Calculated properties

KIF2 in P63/mmc, +1.5% biaxial strain in the (10-10) plane by DFT-PBEsol (remark: without LO-TO splitting) → highest Γ-point phonon frequency 463 1/cm
CO₂ in P4₂/mnm, pressure: 6 GPa by PBEsol+D3(BJ) (remark: without LO-TO splitting) → highest Γ-point phonon frequency 2352 1/cm; vs experiment: CO2 (alpha-CO2 (cubic), Pa-3): highest zone-centre phonon = 2344 cm⁻¹ (film, 65 K, infrared transmission spectroscopy)